First-principles data

At the r2SCAN+SOC level, a (11$\bar{2}$0) slab of BaRh$_2$Zn (space group No. 166) (4.4 Å thick film) shows a surface formation energy of 1.1 J m-2.

At the v2-sregTM level, a (110) slab of Zr$_2$PdGa (space group No. 123) (6.4 Å thick film) shows a work function φ of 4.0 eV.

According to DFT-PBEsol, a (10$\bar{1}$0) slab of La$_3$RhIn$_3$Sn$_2$ (space group No. 189) (13.3 Å thick film) has a work function φ of 3.2 eV.

At the DFT (r2SCAN) level, N substituting for O (3-fold site) in ZnMn2SnO6 (space group R3) (1 in 24) shows an a of 5.140 angstrom, a lattice parameter c of 13.96 angstrom, a mean distance between the dopant and its 3 nearest neighbours of 1.981 angstrom and a change in cell volume per atom of -0.687 %.

According to hybrid DFT (HSE06), Zr$_4$Rh$_4$Sb$_3$As (space group No. 215) has a theoretical band-gap energy of 1.6 eV.

At the DFT (LDA) level, the $\mathrm{Zn_{Al}}$ defect (15-fold site) in Fe$_3$Al$_2$Si$_3$ (space group No. 2) (1-in-8 replacement) (remark: doubtful: it includes the strain energy of another functional's geometry) shows a substitution energy E$_{sub}$ of 0.9 eV.

At the DFT-PBEsol level, a neutral Pd vacancy (next to 4 La and 8 Pd) in LaZrPd6 (space group P4/mmm) (32-atom cell, from the pure elements) shows an energy of formation of 1.4 eV.

At the HSEsol level, the neutral $\mathrm{Sn_{In}}$ defect in Ag$_8$In$_2$Sn (space group No. 2) (33 atoms per supercell) shows an average DOS within approximately ±0.4 eV of the Fermi level of 0.246 states/eV per atom.

At the PET-OMAD-S (machine-learned potential) level, a (110) slab of antifluorite dimagnesium carbide (15.3 Å thick film) shows a surface formation energy of 1.4 J m-2.

According to DFT-PBEsol, the $\mathrm{Al_{Cr}}$ defect in L12-ordered CrPt$_3$ (1-in-8 replacement) has an average DOS within approximately ±0.4 eV of the Fermi level of 1.050 states/eV per atom, a spin polarization near the Fermi level of 57.68 %, a cell spin magnetic moment of 18.41 Bohr magnetons and a largest atomic spin magnetic moment of 2.711 Bohr magnetons.

According to hybrid DFT (HSE06), a (11$\bar{2}$0) slab of In$_3$Ga$_2$As$_4$Sb (space group No. 160) (4.2 Å thick film) has an E$_{vac}$ − E$_{VBM}$ of 5.5 eV.

At the N12 level, the $\mathrm{Br_{Se}}$ defect (site 6 of 6) in WMo$_3$Se$_6$Te$_2$ (space group No. 8) (1-in-12 replacement) shows a theoretical maximum bandgap in the neighbourhood of the Fermi energy of 0.528 eV and a theoretical E$_{LUMO}$ − E$_{HOMO}$ of 0.000 eV.

At the r2SCAN+SOC level, a (100) slab of YAuCuSi$_2$ (space group No. 119) (6.1 Å thick film) shows a work function φ of 4.3 eV.

At the DFT (LDA) level, YNiCu (space group No. 51) shows an average DOS within approximately ±0.4 eV of the Fermi level of 0.686 states/eV per atom.

According to DFT (r2SCAN), the neutral $\mathrm{H_{i}}$ defect in Co$_3$Ni (space group No. 194) (24 atoms per supercell) has an average DOS within approximately ±0.4 eV of the Fermi level of 0.613 states/eV per atom, a spin polarization near the Fermi level of -59.60 %, a cell spin magnetic moment of 35.93 Bohr magnetons and a largest atomic spin magnetic moment of 1.929 Bohr magnetons.

At the PET-OMat-S (machine-learned potential) level, Y$_5$PdCu$_4$ (space group No. 123) shows a heat of formation of -0.4 eV atom⁻¹.

According to PBEsol+D3(BJ), gallium germanium telluride (GaGeTe) (space group No. 12) has a theoretical band-gap energy of 0.0 eV.

According to hybrid DFT (HSE06), the neutral $\mathrm{v_{Se}}$ defect (4-fold site) in PbCdZn$_6$Se$_8$ (space group No. 111) (32-atom supercell, elemental reference states) (remark: doubtful: it includes the strain energy of another functional's geometry) has an energy of formation of 3.1 eV.

According to mBEEF, a 2D slab of MnAlTe$_4$ (space group No. 10) (1 ML) has a spin polarization near the Fermi level of 9.96 % and a largest atomic spin magnetic moment of 3.447 Bohr magnetons.

According to TM, the $\mathrm{Se_{S}}$ defect (3-fold site) in cubic Mo$_4$GaS$_8$ (12.5% Se-doped) (remark: doubtful: the cells may differ in a second way, such as a distortion that only some of them made, so their differences needn't come from the stated change) has an average DOS within approximately ±0.4 eV of the Fermi level of 0.463 states/eV per atom.

At the DFT (r2SCAN) level, the neutral $\mathrm{W_{Mn}}$ defect in WMn$_2$ (space group No. 227) (24 atoms per supercell) shows an average DOS within approximately ±0.4 eV of the Fermi level of 1.169 states/eV per atom.

In the lab, CeAl (Cmcm) shows an ordered moment of 1.72 μB (for Ce, by neutron scattering, on a polycrystal). According to DFT-PBEsol, CeAl (space group No. 63) has an average DOS within approximately ±0.2 eV of the Fermi level of 2.630 states/eV per atom, a spin polarization near the Fermi level of 42.27 % and a largest atomic spin magnetic moment of 0.477 Bohr magnetons.

According to DFT (r2SCAN), chromium dioxide (CrO$_2$) (space group No. 62) has an average DOS within approximately ±0.4 eV of the Fermi level of 0.344 states/eV per atom, a spin polarization near the Fermi level of 100 % and a largest atomic spin magnetic moment of 2.250 Bohr magnetons.

At the DFT (r2SCAN) level, Sc$_8$P$_2$As$_2$BiSb$_3$ (space group No. 12) shows an average nearest-neighbor distance around Bi (CN = 6) of 2.967 angstrom and an average nearest-neighbor distance around Sb (CN = 6) of 2.873 angstrom.